{"formula": "La2FeCoO6", "sg": "R-3", "case": "(11-20) surface, 5.4 Å film", "xc": "PBEsol+SOC", "net moment [μB/atom]": 0.64}
{"formula": "Sr5CaO6", "sg": "C2/m", "case": "P substituting for O (site 2 of 2), 1 in 24", "xc": "DFT-r2SCAN", "remark": "doubtful: two programs disagree under PBEsol", "largest spin moment on one atom [μB]": 0.573}
{"formula": "Y5Ir3", "sg": "Cc", "xc": "HSE12", "density of states within about 0.4 eV of the Fermi level [states/eV per atom]": 0.503}
{"formula": "Nb5Si4", "sg": "P63/mcm", "case": "neutral B interstitial, 36-atom cell", "xc": "DFT-r2SCAN", "density of states within about 0.4 eV of the Fermi level [states/eV per atom]": 0.523}
{"formula": "La2Ru2Ga2C", "case": "(100) film, ca. 13 Å thick, in the ordered crystal's own setting, outermost Ga sites occupied by In", "xc": "WC", "work function [eV]": 3.82}
{"formula": "AgInSe2", "sg": "R-3m, No. 166", "case": "substitutional tantalum on the silver site (Ta_Ag), substitution level 1/13", "xc": "DFT (LDA)", "calculated gap between filled and empty levels [eV]": 0.000}
{"formula": "Pd3In", "sg": "P63/mmc", "xc": "DFT-r2SCAN", "volume [Å³/atom]": 16.0}
{"formula": "Sr3Ag2Ga7", "sg": "C2/m", "case": "neutral Ga vacancy (7-fold site), 36-atom cell", "xc": "DFT-HSE06", "density of states within about 0.4 eV of the Fermi level [states/eV per atom]": 0.340}
{"formula": "RaMnSbF", "sg": "P4/nmm, No. 129", "case": "(100)-oriented surface, 9.0 Å thick film", "xc": "DFT-HSE06", "remark": "not the ground state", "net moment [μB/atom]": 1.00}
{"formula": "TiCoSi", "sg": "P4/nmm, No. 129", "case": "neutral cobalt on the silicon site (Co_Si), 24-site supercell", "xc": "DFT-r2SCAN", "mean outward shift of the defect site's first shell of neighbours [Å]": -0.039, "largest shift of a host atom [Å]": 0.165}
{"formula": "SrTlO2Br", "sg": "P21/m, No. 11", "case": "(010)-oriented surface, 8.7 Å thick film", "xc": "LAK", "calculated smallest direct gap [eV]": 2.617}
{"formula": "CaZrNbVO8", "sg": "I-4m2, No. 119", "xc": "DFT-r2SCAN", "hole mass (harmonic mean over directions) [m_e]": 6.522, "shear modulus (Hill average) [GPa]": 49.26, "Young's modulus (Hill average) [GPa]": 133.0, "elastic constant C11 [GPa]": 253.6, "elastic constant C12 [GPa]": 75.92, "elastic constant C13 [GPa]": 95.19}
{"formula": "Hf2MoN3", "sg": "P-6m2, No. 187", "case": "neutral hafnium on the molybdenum site (Hf_Mo), 48-site supercell", "xc": "r2SCAN+D3(BJ)", "density of states within about 0.4 eV of the Fermi level [states/eV per atom]": 0.470}
{"formula": "AgCuIn2Te3S", "sg": "Cm, No. 8", "xc": "DFT-r2SCAN", "density [g/cm³]": 5.742, "mean distance to the nearest neighbour [Å]": 2.497, "lattice constant a [Å]": 8.819, "lattice constant b [Å]": 8.698, "lattice constant c [Å]": 7.522, "β of the conventional cell [°]": 125.1}
{"formula": "MoNi14Ga", "sg": "P4/mmm, No. 123", "case": "substitutional cobalt on the nickel site (Co_Ni) (site 1 of 5), substitution level 1/28", "xc": "DFT-r2SCAN", "lattice constant a [Å]": 4.984, "lattice constant c [Å]": 7.042, "mean distance from the doped site to its 12 nearest neighbours [Å]": 2.473, "change in volume per atom [%]": 0.088}
{"formula": "Ru5Pt4", "sg": "I4/mmm, No. 139", "xc": "PET-OMAD-S (machine-learned potential)", "shear modulus (Hill average) [GPa]": 161.8, "Young's modulus (Hill average) [GPa]": 410.4, "elastic constant C11 [GPa]": 516.4, "elastic constant C12 [GPa]": 172.3, "elastic constant C13 [GPa]": 197.7, "elastic constant C33 [GPa]": 486.2}
{"formula": "TaMo3", "sg": "P4/mmm", "case": "neutral Mo vacancy (site 3 of 4), 32-atom cell", "xc": "HISS", "density of states within about 0.4 eV of the Fermi level [states/eV per atom]": 0.482}
{"formula": "Ru2NiAl3", "sg": "P4/mmm, No. 123", "case": "(110)-oriented surface, 8.4 Å thick film", "xc": "r2SCAN+rVV10", "calculated band gap [eV]": 0.00}
{"formula": "BaMgBiF", "sg": "P4/nmm", "xc": "DFT-PBEsol", "bulk modulus [GPa]": 39}
{"formula": "Ca2RhAl3", "sg": "R-3m, No. 166", "case": "neutral rhodium on the aluminum site (Rh_Al), 24-site supercell", "xc": "DFT-PBEsol", "density of states within about 0.4 eV of the Fermi level [states/eV per atom]": 0.567}
{"formula": "Y5HfP6", "sg": "C2/m", "case": "(010) surface, 17.6 Å film", "xc": "DFT-r2SCAN", "work function [eV]": 3.16}
{"formula": "Tl2ZnF4", "sg": "I4/mmm, No. 139", "case": "(001)-oriented surface, 13.8 Å thick film", "xc": "DFT-HSE06", "calculated band gap [eV]": 5.09}
{"formula": "TiAs", "sg": "P213, No. 198", "case": "(001)-oriented surface, 10.0 Å thick film", "xc": "DFT-HSE06", "calculated band gap [eV]": 0.00, "measured": "bulk TiAs (P63/mmc): band gap = 0 eV (metallic, no gap)"}
{"formula": "ZrTiIr", "sg": "C2/m", "case": "Hf substituting for Zr, 1 in 12", "xc": "MS1", "remark": "doubtful: it includes the strain energy of another functional's geometry", "substitution energy [eV]": 0.04}